Calculated properties

Formula, Space group, System, Theory, Remark, Result, measured
SrFe2HfO6, "R32, no. 155", -, DFT (LDA), doubtful: it includes the strain energy of another functional's geometry, formation enthalpy -2.58 eV atom⁻¹, -
PbHf2SiO8, "P2, no. 3", -, CHGNet 0.3.0 (machine-learned potential), without LO-TO splitting, ω_max(Γ) 749 cm^-1, -
M-type LuTaO4, "C2/c, no. 15", -, HSE06@PBE, -, calculated minimum direct band gap 6.098 eV, -
CuPt-type InAlP2, -, -, PET-OMat-S (machine-learned potential), -, formation enthalpy -0.40 eV atom⁻¹, -
Ga3Al2N2As3, "Imm2, no. 44", -, PET-MAD-S 1.6 (machine-learned potential), -, formation enthalpy -0.44 eV atom⁻¹, -
B1 NaCl, -, -, SCAN, -, volume 21.7 A^3/atom, volume 22.43 Å³/atom (diffraction)
Bi2Sb2STe5, "Pm, no. 6", -, PBE+D3(BJ), -, formation enthalpy -0.19 eV atom⁻¹, -
TlFeO3, "R-3c, no. 167", biaxially strained by -1% in the (10-10) plane, MACE-MPA-0 (machine-learned potential), -, total energy per atom referenced to zero strain -0.750 meV per atom; ⟨σ_∥⟩ (tension positive) 1.185 GPa, -
Ag2S, Cmcm, -1% biaxial strain in the (001) plane, DFT-PBE, -, calculated minimum direct band gap 1.108 eV, unstrained Ag2S (P21/c): band gap 1.1 eV (approximate value)
Si2CGe, "R3m, no. 160", -, MACE-MPA-0 (machine-learned potential), doubtful: it relaxed to a cell whose proportions differ from the given one's by over 8%, volume 14.8 A^3/atom, -
Hg2Zn3S2Se3, R3m, -, DFT-r2SCAN, doubtful: it includes the strain energy of another functional's geometry, formation enthalpy -0.58 eV atom⁻¹, -
WRh3, P63/mmc, -, PW91, -, density of states within about 0.2 eV of the Fermi energy 0.748 states/eV per atom, -